First-principles data

Within rVV10, PtNi₄ in R-3m (+2% (0001) biaxial strain, out-of-plane dimension fixed) is found to have a calculated band gap of 0.00 eV.

Within DFT-PBEsol, LaFeO3 in Pm-3m is found to have a volume of 11.0 Å³/atom. Experiment gives LaFeO3 (Pnma) a volume of 12.11 Å³/atom (diffraction).

Within DFT-PBEsol, Heusler LiIrGa₂ is found to have a lattice constant a of 6.034 Å, a density of 10.24 g/cm³ and a mean distance to the nearest neighbour of 2.613 Å. Measurements on LiIrGa2 (Fm-3m) find a = 6.004 Å (diffraction).

WMo3 in P2/m was studied in DFT-PBEsol, where its lattice constant a equals 2.713 Å, its lattice constant b equals 4.436 Å, its lattice constant c equals 5.193 Å, its density equals 12.73 g/cm³, its mean distance to the nearest neighbour equals 2.711 Å and its β of the conventional cell equals 100.0 °.

HfSiO₄ in P-6m2 (ε_biax = -1.5% in the (0001) plane) was studied in AM05, where its mean electron mass equals 0.67 m_e.

Gd₆Rh₄Te₁₅ in C2/m was studied in PBE+U, where its lattice constant a equals 29.16 Å, its lattice constant b equals 4.166 Å, its lattice constant c equals 11.79 Å and its β of the conventional cell equals 97.30 °.

Within DFT-PBEsol, a nanosheet of MoSSe is found to have a lattice constant a of 3.202 Å, a mean distance to the nearest neighbour of 2.435 Å, a height between the outermost atoms of 3.224 Å, a shortest distance from Mo to its first shell of neighbours of 2.397 Å and a longest distance from Mo to its first shell of neighbours of 2.511 Å.

Within PET-OMat-S (machine-learned potential), ordered Sc₀.₅Al₀.₅N in P3m1 is found to have an elastic constant C44 of 63.42 GPa, a Poisson's ratio (Hill average) of 0.326, a longitudinal speed of sound in a polycrystal of 8.508 km/s, a transverse speed of sound in a polycrystal of 4.324 km/s and an elastic Debye temperature of 620.2 K.